Calculated properties

Within HSE06@PBE, cubic potassium silicofluoride (space group No. 225) is found to have a calculated smallest direct gap of 9.936 eV. Experiment gives K2SiF6 (Fm-3m) an optical gap of 9.6 eV (powder, 7.3 K, exciton peak in synchrotron VUV luminescence excitation spectrum). chalcopyrite ZnSiAs2 (space group I-42d) (on the lattice of ZnGeAs2) was studied in LDA, where its calculated smallest direct gap equals 0.842 eV. As measured, unstrained ZnSiAs2 (chalcopyrite, I-42d) has a smallest direct gap of 2.13 eV (298 K).